{"formula": "bcc Nb", "xc": "PBE", "atomic volume [Å³/atom]": 18.4, "experiment": "volume = 17.98 Å³/atom (diffraction)"}
{"formula": "zinc-blende SnGe", "xc": "PBEsol", "atomic volume [Å³/atom]": 28.5}
{"formula": "HfZr2TiSe8", "sg": "P-42m", "xc": "MACE-MPA-0 (machine-learned potential)", "atomic volume [Å³/atom]": 23.7}
{"formula": "GdRu2", "sg": "Fd-3m, #227", "xc": "LDA", "atomic volume [Å³/atom]": 17.0}
{"formula": "HfCoNiSi2", "sg": "I-4m2, #119", "case": "[001] axis strained uniaxially by +1.5%", "xc": "PBE", "atomic volume [Å³/atom]": 13.6}
{"formula": "Mo3IrO8", "sg": "R-3, #148", "case": "ε_biax = -2.4% in the (0001) plane", "xc": "PET-OMat-S (machine-learned potential)", "atomic volume [Å³/atom]": 10.4}
{"formula": "RbCaV3O9", "sg": "P-6c2, #188", "xc": "PBE+U", "atomic volume [Å³/atom]": 19.0}
{"formula": "LiNbO2", "sg": "P6_3/mmc, #194", "case": "ε_biax = +0.5% in the (0001) plane", "xc": "WC", "atomic volume [Å³/atom]": 9.6, "experiment": "unstrained LiNbO2 (P63/mmc): volume = 9.66 Å³/atom (diffraction)"}
{"formula": "beta-HGaO2", "case": "under 10 GPa pressure", "xc": "PBE", "atomic volume [Å³/atom]": 7.7, "experiment": "HGaO2 (Pnma) at ambient pressure: volume = 8.22 Å³/atom (293 K, diffraction)"}
{"formula": "TaNbO5", "sg": "Pmn2_1, #31", "xc": "PET-MAD-S 1.6 (machine-learned potential)", "atomic volume [Å³/atom]": 13.9}
{"formula": "Rb2CsScF6", "sg": "I4/m", "xc": "LDA", "atomic volume [Å³/atom]": 19.0}
{"formula": "TiMo2ReTe8", "sg": "P-6m2", "xc": "LDA", "atomic volume [Å³/atom]": 24.4}
{"formula": "alpha-Sn", "sg": "Fd-3m", "xc": "RPBE", "atomic volume [Å³/atom]": 37.8, "experiment": "volume = 34.19 Å³/atom (diffraction)"}
{"formula": "Cd2SeTe", "sg": "P3m1, #156", "xc": "PET-MAD-S 1.6 (machine-learned potential)", "atomic volume [Å³/atom]": 32.0}
{"formula": "In2AlAs3", "sg": "P3m1, #156", "xc": "PET-OMAD-S (machine-learned potential)", "atomic volume [Å³/atom]": 26.4}
{"formula": "HfTiS4", "sg": "P-4m2, #115", "case": "under 16 GPa pressure", "xc": "revPBE", "atomic volume [Å³/atom]": 17.3}
{"formula": "Pt3Pd4NiSi8", "sg": "Pm, #6", "case": "under 9 GPa pressure", "xc": "LDA", "atomic volume [Å³/atom]": 13.6}
{"formula": "HfZrO4", "sg": "P-4m2, #115", "xc": "PBE", "atomic volume [Å³/atom]": 11.3}
{"formula": "NbTeF2", "sg": "P4/mmm, #123", "xc": "SevenNet-l3i5 (machine-learned potential)", "atomic volume [Å³/atom]": 23.3}
{"formula": "Pb3HfTi2O9", "sg": "P-3m1", "case": "-2% biaxial strain in the (10-10) plane", "xc": "MACE-MPA-0 (machine-learned potential)", "atomic volume [Å³/atom]": 12.9}
{"formula": "Cs2CuInCl6", "sg": "P-3m1, #164", "xc": "PBEsol", "atomic volume [Å³/atom]": 27.5}
{"formula": "BiVO4", "sg": "P4/nbm, #125", "case": "ε_biax = +2% in the (001) plane", "xc": "MACE-MPA-0 (machine-learned potential)", "atomic volume [Å³/atom]": 13.3, "experiment": "unstrained BiVO4 (Pbcn): volume = 13.51 Å³/atom (diffraction)"}
{"formula": "Sr2RuTiO6", "sg": "P4/mmm", "xc": "MACE-MPA-0 (machine-learned potential)", "atomic volume [Å³/atom]": 12.4}
{"formula": "B2 NiAl", "case": "[001] axis strained uniaxially by -2.4%", "xc": "r2SCAN", "atomic volume [Å³/atom]": 11.7, "experiment": "unstrained NiAl (Pm-3m): volume = 11.96 Å³/atom (diffraction)"}